First-principles data

Q: What does DFT-LDA give for Pb2 Se1 Sn1 Te2 (P-3m1)?
A: The ΔHf is -0.40 eV atom⁻¹.

Q: What does PW91 give for ZrTi3O8 (C222) (+0.8% biaxial strain in the (010) plane)?
A: The electron effective mass m* is 0.64 mₑ.

Q: What does GGA-PBEsol give for ordered AuGa0.5Al1.5 (Pmmm) (remark: doubtful: it includes the strain energy of another functional's geometry)?
A: The ΔHf is -0.12 eV atom⁻¹.

Task: estimate the PET-OMat-S (machine-learned potential) result for Cd2 S2 Se1 Zn1 (I-4m2) (-0.5% biaxial strain in the (001) plane).
Answer: atomic volume 25.1 Å³/atom

Q: What does MACE-MPA-0 (machine-learned potential) give for ordered Ba0.5Ca0.5CdO2 (P4/mmm)?
A: The atomic volume is 16.5 Å³/atom.

Q: What does GGA-PBEsol give for a sheet of Cr1 Ga1 I2 S2?
A: The net magnetization is 0.50 Bohr magnetons per atom.

Q: What does GGA-PBE give for a sheet of S6 Ti1 W1 Zr1?
A: The vacuum work function is 5.49 eV.

Task: estimate the PET-OMat-S (machine-learned potential) result for LiZn4PBi2 (P4/mmm).
Answer: lowest zone-center optical phonon frequency (negative if imaginary) -78.55 cm-1

Task: estimate the PBE+U result for Bi4 Eu3 In3 (I-43d).
Answer: cell length a 11.09 Å

Task: estimate the GW (G₀W₀@PBEsol) result for alpha-quartz SiO2 (+2.4% biaxial strain in the (0001) plane).
Answer: computed minimum direct band gap 9.121 eV
When unstrained SiO2 (P42/mnm) is measured, the optical gap is 8.75 eV (single crystal, 290 K, optical absorption threshold).

Task: estimate the rev-vdW-DF2 result for cubic double perovskite Sr2ZnWO6 (at 2 GPa).
Answer: computed bandgap energy 3.03 eV

Task: estimate the MACE-MPA-0 (machine-learned potential) result for ordered GeS0.5Te0.5 (Cm) (-2% biaxial strain in the (100) plane).
Answer: strain energy 4.096 meV atom⁻¹ and mean in-plane normal stress in the tension-positive convention -1.295 GPa

Q: What does GGA-PBE give for pyrophanite (MnTiO3)?
A: The net magnetization is 0.00 Bohr magnetons per atom.

Task: estimate the optB88-vdW result for Ag1 Ni2 Sn1 (Fm-3m).
Answer: atomic volume 15.0 Å³/atom

Q: What does GGA-PBEsol give for ordered Sn0.5Ge0.25Si0.25O2 (I-4)?
A: The mass per unit volume is 6.395 g/cm³, the average nearest-neighbour interatomic distance is 1.787 Å, the cell length a is 4.757 Å, the length of lattice vector c is 10.70 Å and the average distance from the Sn site to its 8 nearest neighbors is 2.199 Å.

Task: estimate the DFT-LDA result for Co1 Fe2 Ni1 (Pmmm) (-1% biaxial strain in the (001) plane).
Answer: atomic volume 9.9 Å³/atom